Crystal & Space group & System & Method & Volume [Å³ per atom] & expt. \\
\hline
rock-salt YN & - & - & DFT (PBEsol) & 14 & volume = 14.65 Å³/atom (diffraction) \\
As4Te3 & R-3m & - & DFT (PBEsol) & 25 & - \\
Mg4Se2I3Br & Cm, No. 8 & - & HSE06+D3(BJ) & 26 & - \\
SrGe2I6 & C2/m & -1% biaxial strain in the (001) plane & rev-vdW-DF2 & 39 & - \\
Hf2S3 & C2/m & - & HSE12 & 20 & - \\
InGa5BP7 & R3m, No. 160 & - & r2SCAN meta-GGA & 20 & - \\
trirutile ZnTa2O6 & - & - & r2SCAN meta-GGA & 12 & ZnTa2O6 (Pbcn): volume = 11.32 Å³/atom (diffraction) \\
TaNb2VN4 & Pmm2, No. 25 & at 9 GPa & PET-MAD-S 1.6 (machine-learned potential) & 10 & - \\
WAs & Cmcm, No. 63 & - & HSE06 hybrid DFT & 16 & - \\
Pb4CdSnS6 & P2/m, No. 10 & - & HSE12s & 25 & - \\
Cu2ZnGeS2Te2 & C2, No. 5 & +1.2% equibiaxial strain in (001) & PBEsol+D3(BJ) & 22 & - \\
PbCdSe2 & P63mc & - & DFT (PBEsol) & 29 & - \\
Mo3CrN4 & R-3m, No. 166 & - & r2SCAN meta-GGA & 10 & - \\
CsRbH2Cl4 & I422 & at 1.5 GPa & r2SCAN meta-GGA & 26 & - \\
MgY2S3 & P-3m1, No. 164 & - & TM & 20 & - \\
Ta5VPt2 & P-4m2, No. 115 & - & r2SCAN meta-GGA & 17 & - \\
BaMg2LaFe & P4/mmm, No. 123 & +1% equibiaxial strain in (001) & MACE-MPA-0 (machine-learned potential) & 30 & - \\
Nb3Mo2Rh & Cmmm, No. 65 & - & MACE-MPA-0 (machine-learned potential) & 17 & - \\
Lu3IrO & R-3c, No. 167 & - & r2SCAN meta-GGA & 19 & - \\
CaZnGe & P63/mmc, No. 194 & - & OFR2 & 21 & - \\
SnGa4S7 & Pc, No. 7 & - & r2SCAN meta-GGA & 23 & volume = 22.91 Å³/atom (293 K, diffraction) \\
In4SiO8 & C2/m & at 4 GPa & DFT (PBEsol) & 12 & - \\
VRuCoGa & P4mm, No. 99 & - & mBEEF & 13 & - \\
GeBi6Te10 & R-3m, No. 166 & - & rev-vdW-DF2 & 34 & - \\
Mn2Mo3Pt2Ni3 & P4/mmm, No. 123 & +1% equibiaxial strain in (110) & MACE-MPA-0 (machine-learned potential) & 14 & - \\
AuIn2 & Fm-3m & -0.75% uniaxial strain along [111] & DFT (PBEsol) & 23 & unstrained AuIn2 (Fm-3m): volume = 22.91 Å³/atom (diffraction) \\
BaTiF6 & R-3m, No. 166 & - & SevenNet-0 (machine-learned potential) & 15 & - \\
CeCoNiAs2 & P4/nmm, No. 129 & - & DFT (PBEsol) & 16 & - \\
BaSr3Pd & I4mm, No. 107 & - & AM05 & 46 & - \\
Ta3Mo5 & Imm2, No. 44 & - & r2SCAN meta-GGA & 16 & - \\
Hf2Pt2S3Se5 & P3m1 & +2% uniaxial strain along [1-100] & r2SCAN+D3(BJ) & 23 & - \\
Ca2WSeO8 & P2/c, No. 13 & +1.5% [100] uniaxial strain & DFT (PBEsol) & 13 & - \\